Formula & Space group & Case & Method & Remark & Result & expt. \\
\hline
LiTi2O3 & P-3m1 & - & SevenNet-l3i5 (machine-learned potential) & - & second-order elastic constant C44 47.64 GPa; highest Gamma-point phonon wavenumber of the calculated cell 563.2 cm-1; νH 0.340; polycrystalline longitudinal elastic wave velocity vl 6.713 km s⁻¹; shear sound speed (polycrystalline) 3.303 km s⁻¹; Debye temperature (elastic) 521.5 K & - \\
Co2PdPtNi2 & P3m1 & 1 + 1 superlattice & PET-OMat-S (machine-learned potential) & - & ΔHf 0.03 eV/atom & - \\
Ca₂Bi & I4/mmm, no. 139 & - & PET-OMAD-S (machine-learned potential) & - & ΔHf -0.81 eV/atom & - \\
ScGaO₃ & P6₃/mmc, no. 194 & - & MACE-MPA-0 (machine-learned potential) & - & volume 11.4 A^3/atom & - \\
1T-TiS2 & P-3m1 & - & rev-vdW-DF2 & - & volume 18.6 A^3/atom & volume = 19.14 Å³/atom (diffraction) \\
Al₂AsP & R3m, no. 160 & 2/2 superlattice & DFT-PBEsol & - & Voigt–Reuss–Hill shear modulus 42.48 GPa; E_VRH 108.1 GPa; νH 0.273; HV (empirical estimate) 6.414 GPa; polycrystalline longitudinal elastic wave velocity vl 6.660 km s⁻¹; shear sound speed (polycrystalline) 3.724 km s⁻¹ & - \\
K₂PtSe₂ & Immm, no. 71 & - & DFT-PBEsol & - & average electron effective mass 0.49 m0 & - \\
SnTiSe₄ & I4̄, no. 82 & - & r2SCAN+rVV10 & - & average electron effective mass 0.63 m0 & - \\
Ga₂TeSe & - & 2D form, bilayer, parallel stacking, Te over Se & r2SCAN+D3(BJ) & - & calculated direct gap Eg,dir 1.339 eV & - \\
ZrAlFe₄ & F4̄3m, no. 216 & 1/1 superlattice & DFT-PBEsol & - & magnetic moment per atom 0.96 Bohr magnetons per atom & - \\
FeNiGe & P63/mmc & - & DFT-r2SCAN & - & magnetic moment per atom 0.95 Bohr magnetons per atom & - \\
Sr₂Ca₂As₂O & Cmm2, no. 35 & 2/2 superlattice & DFT-r2SCAN & - & volume 25.2 A^3/atom & - \\
Al2SeS & - & sheet, two layers, parallel, Se over S & PBE+D3(BJ) & doubtful & electron affinity (EA) 4.18 eV & - \\
cubic SrTiO₃ & Pm3̄m, no. 221 & - & rigid-ion Morse (force field) & - & volume 12.1 A^3/atom & volume = 11.85 Å³/atom (diffraction) \\
ScInGa₂O₆ & P3̄m1, no. 164 & 1/1 superlattice & DFT (LDA) & - & orientationally averaged effective hole mass (harmonic average) 2.232 m0 & - \\
LiScSeS & P6̄m2, no. 187 & 1/1 superlattice & DFT (LDA) & - & average electron effective mass 1.04 m0 & - \\